crystal; space group; system; method; result; expt.
Fe8Mo; I4/mmm; -; PET-OMat-S (machine-learned potential); formation energy 0.11 eV atom⁻¹; -
Ta3Mn5Co3Zn; P3m1; -; hybrid DFT (HSE06); "density of states N(E) averaged over approximately EF ± 0.4 eV 0.434 states/eV per atom; spin polarization near the Fermi level -1.18 %; maximum atom-resolved spin moment 3.062 Bohr magnetons"; -
Co2Ni2Mo3Ta; Fmm2; -; DFT (r2SCAN); formation energy 0.04 eV atom⁻¹; -
Hf2ZrVO8; Pmm2; -; DFT (PBEsol); "ρ 4.492 g/cm³; average nearest-neighbor distance 1.916 Å; unit-cell parameter a 3.940 Å; b-axis length 6.353 Å; lattice constant c 9.261 Å; ⟨dNN⟩ (V site, 5-fold coordination) 1.888 Å"; -
Al3Cu2NiZrSc2; Amm2; +2.25% biaxial strain parallel to (100); DFT (r2SCAN); "longest Sc–neighbour distance in the first coordination sphere 3.029 Å; out-of-plane strain normal to (100) -3.520 %"; -
Mo3HfSe2Te6; P3m1; under uniaxial strain of +2.4% in the [0001] direction; HSE12; calculated band-gap energy 0.00 eV; -
ZrW2MoC4; C2/m; -; MACE-MPA-0 (machine-learned potential); "G_VRH 142.9 GPa; Hill-averaged Young's modulus 366.9 GPa; Poisson's ratio (Hill) 0.284; speed of sound (longitudinal, polycrystalline) 6.466 km/s; transverse elastic wave velocity in the polycrystal 3.553 km/s; θD from elastic constants 529.3 K"; -
Al3GaSc2; R-3m; -; hybrid DFT (HSE06); "second-order elastic constant C33 180.4 GPa; second-order elastic constant C44 76.37 GPa; Poisson's ratio (Hill) 0.190; speed of sound (longitudinal, polycrystalline) 7.136 km/s; transverse elastic wave velocity in the polycrystal 4.416 km/s; θD from elastic constants 555.1 K"; -
H4Hg2As2BrCl; Pmm2; -; GLLB-SC; calculated band-gap energy 3.45 eV; -
LuYO3; Pnma; +3% biaxial strain parallel to (100); DFT (PBEsol); calculated lowest direct bandgap 3.808 eV; -
Co2Ni2Ru3; R-3m; using the Ru3Rh2Co2 cell parameters; DFT (PBEsol); "average nearest-neighbor distance 2.566 Å; ⟨dNN⟩ (Ni site, 12-fold coordination) 2.585 Å"; -
rocksalt SnS; -; 1.5 GPa; DFT (PBEsol); atomic volume 23.2 Å^3/atom; SnS (Fm-3m) at ambient pressure: volume = 24.39 Å³/atom (diffraction)
Nb7V3; C2/m; -; HISS; density of states N(E) averaged over approximately EF ± 0.2 eV 1.072 states/eV per atom; -
MgSrSSe; R3m; -; DFT (PBEsol); bulk elastic modulus 58 GPa; -
LiAlSe2; R3m; -; SevenNet-0 (machine-learned potential); formation energy -1.00 eV atom⁻¹; -
Al4Ag5; P63/mcm; -; DFT (r2SCAN); "density of states N(E) averaged over approximately EF ± 0.4 eV 0.280 states/eV per atom; relative energy E_rel (reference: P-1 structure) 78.75 meV atom⁻¹"; -
YBiCu2Te4; P2/m; -; hybrid DFT (HSE06); calculated band-gap energy 1.82 eV; -
ZrTi3B2; P1; P1 order with 46% unlike pairs; PET-OMat-S (machine-learned potential); atomic volume 14.1 Å^3/atom; -
Sn2Ge3SSe4; R3m; +2.4% biaxial strain parallel to (10-10); hybrid DFT (HSE06); "calculated lowest direct bandgap 0.599 eV; strain energy 4.916 meV atom⁻¹; ⟨σ∥⟩ (tension positive) 1.294 GPa"; -
Mg2PN3; Cmce; -; DFT (PBEsol); atomic volume 10.1 Å^3/atom; Mg2PN3 (Cmc21): volume = 10.87 Å³/atom (diffraction)
C4Cl3CoO4Sn; R3; -; DD-RSH-CAM; calculated band-gap energy 7.03 eV; -
Lu2La2Ge2O; I4/mmm; -; SevenNet-0 (machine-learned potential); "G_VRH 22.86 GPa; Hill-averaged Young's modulus 62.24 GPa; second-order elastic constant C11 151.3 GPa; second-order elastic constant C12 77.36 GPa; second-order elastic constant C13 49.58 GPa; second-order elastic constant C33 75.94 GPa"; -
trigonal GeSb4Te7; -; +6.75% [11-20]/[1-100] shear strain; hybrid DFT (HSE06); calculated band-gap energy 0.21 eV; GeSb4Te7 (amorphous): optical gap = 0.5 eV (film, optical transmission)
FeMn3Nb4; Pmmm; +1.6% biaxial strain parallel to (010); PET-OMat-S (machine-learned potential); atomic volume 14.7 Å^3/atom; -
Cd6Sr2RaAs6; P-31m; -; DFT (r2SCAN); "unit-cell parameter a 7.827 Å; lattice constant c 7.629 Å; ρ 6.257 g/cm³; average nearest-neighbor distance 2.819 Å"; -
CoNi2Si; F-43m; -; DFT (PBEsol); atomic volume 10.3 Å^3/atom; -
PtPd2Ti3Ge2Si; Amm2; -; DFT (r2SCAN); longest Pd–neighbour distance in the first coordination sphere 2.488 Å; -
Ag2Nb3; P63/mmc; -; hybrid DFT (HSE06); calculated band-gap energy 0.00 eV; -
Ru5Nb4Ta; P2/m; under uniaxial strain of +2.4% in the [001] direction, other dimensions fixed; DFT (r2SCAN); "average nearest-neighbor distance 2.664 Å; min. Ta–1NN distance 2.661 Å; longest Ta–neighbour distance in the first coordination sphere 2.668 Å"; -
Al3Ir2Nb; P4/mmm; using the NbNi2Al3 cell parameters; PET-OMat-S (machine-learned potential); bulk elastic modulus 273 GPa; -
Cd5S3Se2; Immm; +0.75% [001]/[100] shear strain; hybrid DFT (HSE06); "calculated lowest direct bandgap 0.902 eV; strain energy 0.144 meV atom⁻¹; shear stress 0.286 GPa"; -
NbWSi3C5; P3m1; -; DFT (r2SCAN); calculated band-gap energy 0.00 eV; -